First-principles data

1. Fe2CoNi [No. 123], -0.75% biaxial strain in the (001) plane: PBE strain normal to the (001) plane 1.441 %
2. Rb2PtC2 [No. 164]: r²SCAN density 4.920 g/cm³, mean distance to the nearest neighbour 2.165 Å, lattice constant a 5.405 Å, lattice constant c 5.203 Å, mean distance from the Rb site to its 9 nearest neighbours 3.399 Å; vs measured: a = 5.369, c = 5.224 Å (diffraction)
3. BiCuSeO [No. 129]: r²SCAN volume 17.3 Å³/atom
4. Ga2PAs [P3m1]: GFN1-xTB (tight binding) volume 23.2 Å³/atom
5. Cd3Al2O6 [R3m]: PBEsol (remark: doubtful) density of states within about 0.4 eV of the Fermi level 0.052 states/eV per atom
6. PdPtI4 [No. 7]: PBE (remark: doubtful: it includes the strain energy of another functional's geometry) formation energy -0.29 eV/atom
7. FePt2Ni5 [P4/mmm]: PET-OMat-S (machine-learned potential) elastic constant C44 126.5 GPa, Poisson's ratio (Hill average) 0.207, longitudinal speed of sound in a polycrystal 4.530 km/s, transverse speed of sound in a polycrystal 2.754 km/s, elastic Debye temperature 393.6 K
8. gallium sesquioxide [No. 152]: PBEsol mean electron effective mass 0.29 m_e; vs measured: Ga2O3 (β, C2/m): electron mass 0.28 m_e (single crystal, approximate)
9. zinc-blende cadmium monoxide: PET-MAD-S 1.6 (machine-learned potential) (remark: without LO-TO splitting) highest zone-center phonon frequency 343 cm-1; vs measured: CdO (rocksalt, Fm-3m): highest zone-centre phonon 262 cm⁻¹ (infrared measurements)
10. ZnSe [R3m]: mBJ mean electron effective mass 0.19 m_e; vs measured: ZnSe (F-43m): electron mass 0.17 m_e
11. Ba2PbBi2 [No. 36]: LDA formation energy -0.79 eV/atom
12. Cs6S2ICl [P-6m2]: SevenNet-l3i5 (machine-learned potential) volume 47.1 Å³/atom
13. NiAs-type chromium(II) telluride [No. 194], -3% biaxial strain in the (0001) plane: PBEsol net magnetic moment 1.64 μB/atom; vs measured: unstrained CrTe (P63/mmc): saturation moment per atom 1.25 μB (0 K)
14. zirconium(IV) selenide [No. 164], +1% uniaxial strain along [1-100]: LDA energy relative to the unstrained cell 0.826 meV/atom, uniaxial stress, positive in tension 1.105 GPa
15. TiW2NbC4 [No. 25], at 5 GPa: LAK volume 10.9 Å³/atom
16. NiAs-type SnCu, +1% uniaxial strain along [0001]: r²SCAN lattice constant a 4.134 Å, lattice constant c 5.054 Å, density 8.092 g/cm³, mean distance to the nearest neighbour 2.614 Å, shortest distance from Cu to its first shell of neighbours 2.527 Å, longest distance from Cu to its first shell of neighbours 2.701 Å; vs measured: unstrained SnCu (NiAs type, P63/mmc): a = 4.198, c = 5.096 Å (298 K)